In2AsSb in Pmm2 by SevenNet-0+D3(BJ) (machine-learned potential) => V/N 31.6 Å³ per atom
ZnSnPSb in Pmm2 by r²SCAN => V/N 26.8 Å³ per atom
sodium tantalum niobium oxide (Na2TaNbO6) in R3, under biaxial strain of +1.5% in the (0001) plane by GGA-PBE => V/N 12.5 Å³ per atom
Ta3Ti2C5 in C2/m, -1.5% uniaxial strain along [010] by MACE-MPA-0 (machine-learned potential) => V/N 10.7 Å³ per atom
HfTiSi2O8 in Pm, under biaxial strain of -2% in the (001) plane by PET-MAD-S 1.6 (machine-learned potential) => V/N 9.4 Å³ per atom
titanium oxide (TiO2) in P3_221 by GGA-PBEsol => V/N 19.7 Å³ per atom [experimental value: TiO2 (P42/mnm): volume = 10.40 Å³/atom (diffraction)]
ordered In0.75Ga0.25Se in P3m1 by PET-OMAD-S+D3(BJ) (machine-learned potential) => V/N 26.3 Å³ per atom
hafnium tantalum titanium silicide (HfTa5Ti4Si6) in Amm2 by GGA-PBE => V/N 15.8 Å³ per atom
1T-SnS2 by r2SCAN+rVV10 => V/N 23.0 Å³ per atom
Sr2OCl2 in Cmmm by revPBE => V/N 25.0 Å³ per atom
cadmium zinc niobium oxide (CdZnNb2O7) in C2 by MACE-MPA-0+D3(BJ) (machine-learned potential) => V/N 14.6 Å³ per atom
Zr2HfCN2 in I4/mmm by GGA-PBE => V/N 12.3 Å³ per atom